Computed values

PtPdSe2S2 [P21/c], +0.8% biaxial strain in the (001) plane by GGA-PBE (remark: doubtful: it relaxed to a cell whose proportions differ from the given one's by over 8%) → average volume per atom 24.1 Å3/atom
hexagonal LaAl3C3 [P63/mmc, #194] by GGA-PBEsol → average volume per atom 13.3 Å3/atom
rhombohedral MgZnHf2O6 [R3, #146], ε_biax = -0.5% in the (11-20) plane by r2SCAN meta-GGA → average volume per atom 11.3 Å3/atom
Zn2SeTe [P3m1], +1% biaxial strain in the (0001) plane by GGA-PBEsol → average volume per atom 25.4 Å3/atom
orthorhombic CuFeNi6 [Cmmm, #65] by SevenNet-0 (machine-learned potential) → average volume per atom 11.0 Å3/atom
MgO, ε_biax = +1.6% in the (001) plane by GGA-PBEsol → average volume per atom 9.5 Å3/atom; vs measured: unstrained MgO (Fm-3m): volume = 9.35 Å³/atom (300 K, diffraction)
rhombohedral KLiTa2O6 [R3, #146] by GGA-PBE → average volume per atom 12.6 Å3/atom
tetragonal GeSb2Te4 [I-4m2, #119] by PET-MAD-S 1.6 (machine-learned potential) → average volume per atom 31.8 Å3/atom
rhombohedral Pt3NiAl4 [R3, #146], +2% strain applied along the [1-100] axis by GGA-PBEsol → average volume per atom 14.0 Å3/atom
Cs2Te [P63/mmc] by GGA-PBEsol → average volume per atom 46.1 Å3/atom
monoclinic Mg6CdZnO8 [C2/m, #12], +1.5% strain applied along the [100] axis by vdW-DF → average volume per atom 10.7 Å3/atom
Li2TeO3 [Cmm2] by MACE-MPA-0+D3(BJ) (machine-learned potential) → average volume per atom 13.5 Å3/atom; vs measured: Li2TeO3 (C2/m): volume = 27.53 Å³/atom (diffraction)